Simulation summary

- BaH2TeO2F4 [Pmn21, orthorhombic]: SevenNet-0 (machine-learned potential) formation energy from the elements -2.16 eV per atom
- CaTl2I4 [C2/m], (100) surface, 19.6 Å film: DFT-PBEsol (remark: doubtful: the cells may differ in a second way, such as a distortion that only some of them made, so their differences needn't come from the stated change) VBM depth below vacuum 5.86 eV
- Fe5Pt2Pd2Ni [P4mm, tetragonal]: hybrid DFT (HSE06) (remark: doubtful: it includes the strain energy of another functional's geometry) formation energy from the elements -0.34 eV per atom
- Cs2MoF6 [P-3m1, trigonal]: revPBE0 (remark: doubtful: the cell's symmetry or starting geometry may have kept it from a lower structure) calculated maximum gap around the Fermi energy 4.039 eV, calculated E_gap (HOMO-LUMO) 3.123 eV
- Hf2Ti2Al3 [Cmmm, orthorhombic], Na incorporated on the Hf sublattice (Na_{Hf}), substituted fraction x = 1/8: DFT-PBEsol ΔE_sub 2.93 eV
- La5Ge2Te [Fmmm, orthorhombic], neutral Ge vacancy (V_{Ge}) (site 1 of 2), 32-site supercell: DFT (LDA) DOS near EF (about ±0.4 eV) 1.167 states/eV per atom
- silver antimony sulfide [Pnma, orthorhombic], (100)-oriented surface, film 15.4 angstroms in thickness: DFT (r2SCAN) calculated lowest direct bandgap 1.112 eV; vs experimental value: bulk AgSbS2 (miargyrite, monoclinic, Cc): band gap = 1.72 eV (powder, diffuse reflectance spectroscopy)
- V2Au [C2/m, monoclinic]: GAM DOS near EF (about ±0.2 eV) 1.009 states/eV per atom
- MgMo2Si2 [P4/mbm, tetragonal], (100)-oriented surface, film 9.9 angstroms in thickness: DFT (r2SCAN) DOS near EF (about ±0.2 eV) 0.705 states/eV per atom
- LaCu2F8 [I422], neutral Cu vacancy, 33-atom cell: hybrid DFT (HSE06) DOS near EF (about ±0.4 eV) 0.165 states/eV per atom, M_tot per cell 0.000 μ_B, largest local magnetic moment (spin contribution) 0.073 μ_B
- NaSr3Sb2H [Immm, orthorhombic], (100)-oriented surface, film 4.7 angstroms in thickness: DFT-PBEsol VBM depth below vacuum 2.57 eV
- CaAg6Al6 [C2/m], neutral Ag vacancy (site 2 of 3), 26-atom cell, from the pure elements: r2SCAN+SOC (remark: doubtful: it includes the strain energy of another functional's geometry) formation enthalpy 0.91 eV